tetragonal titanium(II) hydride was studied in DFT (r2SCAN) (remark: doubtful), where its Fermi velocity averaged over the Fermi surface equals 2.656 10⁵ m/s.
Within WC, dipalladium silicide (Pd$_2$Si) (P$\bar{6}$2m, #189) ((0001) plane strained biaxially by -3%) is found to have an average volume per atom of 14 Å³/atom. Experiment gives unstrained Pd2Si (P-62m) a volume of 13.94 Å³/atom (diffraction).
Within GLLB-SC, a sheet of W2Mo2Se3STe4 (remark: doubtful) is found to have an orientationally averaged effective hole mass (harmonic average) of 0.659 m_0.
Within vdW-DF-cx, GeY$_3$SbS$_7$ (P3m1, #156) is found to have an effective mass of electrons of 0.39 m_0.
Within DFT (r2SCAN), YScAl$_2$O$_6$ (I$\bar{4}$2m, #121) is found to have an orientationally averaged effective hole mass (harmonic average) of 1.108 m_0.
Within PET-OMat-S (machine-learned potential), Ag$_7$In$_3$ (C2, #5) is found to have an average volume per atom of 19 Å³/atom.
Zr$_3$Ge$_3$N$_8$ (R3, #146) ((0001) plane strained biaxially by +1%) was studied in HSE06@PBE, where its theoretical smallest direct gap equals 3.393 eV.
NbW2IrO8 (Cmmm) was studied in DFT (PBE), where its average volume per atom equals 12 Å³/atom.
Within HSE06@PBE, Li$_2$PbMgP$_2$O$_8$ (P$\bar{3}$, #147) (+1.6% [11$\bar{2}$0] uniaxial strain) is found to have a theoretical smallest direct gap of 6.385 eV.
Within DFT (PBEsol), HgZn$_3$S$_4$ (P3m1, #156) is found to have an average volume per atom of 21 Å³/atom.
A sheet of Pt2SSe3 was studied in DFT (r2SCAN) (remark: doubtful), where its ionization energy equals 6.3 eV.
zincblende cadmium(II) selenide (+0.5% [110] uniaxial strain) was studied in DFT (LDA), where its average volume per atom equals 27 Å³/atom. When unstrained CdSe (P63mc) is measured, the volume is 28.05 Å³/atom (diffraction).
Zn5Se2Te3 (R3m) (+2% biaxial strain in the (10-10) plane, other dimensions held) was studied in DFT (PBE), where its orientationally averaged effective hole mass (harmonic average) equals 0.164 m_0, its E$_{strained}$ − E$_{unstrained}$ equals 6.909 meV per atom and its mean in-plane stress σ$_∥$ (positive = tensile) equals 2.078 GPa.
LaAgO$_2$ (P6$_3$/mmc, #194) (at a pressure of 5 GPa) was studied in DFT (PBE), where its total (electronic + ionic) dielectric constant equals 11.
Within DFT (PBEsol), a sheet of GeInSbTe₄ (at the lattice parameters of GeBiSbTe₄) is found to have an effective mass of electrons of 0.24 m_0.
Within hybrid DFT (HSE06), GaAl$_3$P$_2$As$_2$ (Pm, #6) is found to have a theoretical smallest direct gap of 2.180 eV.
Within MACE-MPA-0 (machine-learned potential), FeCo$_2$Ni (P3m1, #156) is found to have a formation energy of 0.0 eV/atom.
Ga2Al3P4As (R3m) was studied in LAK, where its theoretical band gap E$_g$ equals 2.1 eV.
Within revPBE, NaYBi$_6$ (P4/mmm, #123) (remark: doubtful: it relaxed to a cell whose proportions differ from the given one's by over 8%) is found to have an average volume per atom of 32 Å³/atom.
Within DFT (PBE), CdZn$_2$O$_3$ (P3m1, #156) ((0001) plane strained biaxially by -2%) is found to have a unit-cell parameter a of 3.305 Å, a lattice parameter c of 17.00 Å, a ρ of 6.012 g cm⁻³, a mean nearest-neighbour distance of 2.012 Å, a minimum distance from Cd to its nearest neighbors of 2.166 Å and a longest Cd bond length in the first coordination shell of 2.213 Å.
TaNF (Cmmm, #65) was studied in DFT (PBEsol), where its average volume per atom equals 13 Å³/atom.
A15 trivanadium silicide (Pm$\bar{3}$n, #223) (biaxially strained by +1% in the (111) plane, cell otherwise fixed) was studied in DFT (r2SCAN), where its mean nearest-neighbour distance equals 2.424 Å, its minimum distance from Si to its nearest neighbors equals 2.632 Å and its longest Si bond length in the first coordination shell equals 2.633 Å.
Within MACE-MPA-0+D3(BJ) (machine-learned potential), Hf$_3$Zr$_3$Ge$_2$O$_{16}$ (C2, #5) is found to have an average volume per atom of 11 Å³/atom.
Within DFT (r2SCAN), NaCl-type tin antimonide (+0.5% [001] uniaxial strain) is found to have a min. optical phonon freq. at Γ (imag. as negative) of 58.06 1/cm.
A 2D sheet of Ti$_2$MoReSeS$_7$ was studied in DFT (PBE), where its theoretical band gap E$_g$ equals 0.0 eV.
Within DFT (r2SCAN), AsGaS2Te (Imm2) is found to have a formation energy of -0.2 eV/atom.
A sheet of InSe (-1.5% biaxial strain in its plane) was studied in TPSS, where its theoretical band gap E$_g$ equals 1.9 eV.
Within DFT (PBEsol), a sheet of HfPtS2Te2 (remark: doubtful) is found to have a minimum distance from Te to its nearest neighbors of 2.641 Å.
Within GW (G0W0 from PBEsol), BaTiO$_2$S (Pm, #6) (-2.4% [010] uniaxial strain) is found to have a theoretical smallest direct gap of 3.417 eV.
Within DFT (PBEsol), CaTiO2S (P4/mmm) is found to have an effective mass of electrons of 0.43 m_0.
Cd$_3$Hg$_2$S$_5$ (I$\bar{4}$m2, #119) was studied in hybrid DFT (HSE06), where its theoretical smallest direct gap equals 1.369 eV.
PtNi$_3$Al$_4$ (R3, #146) was studied in DFT (LDA), where its DOS near E$_F$ (about ±0.2 eV) equals 0.271 states/eV per atom.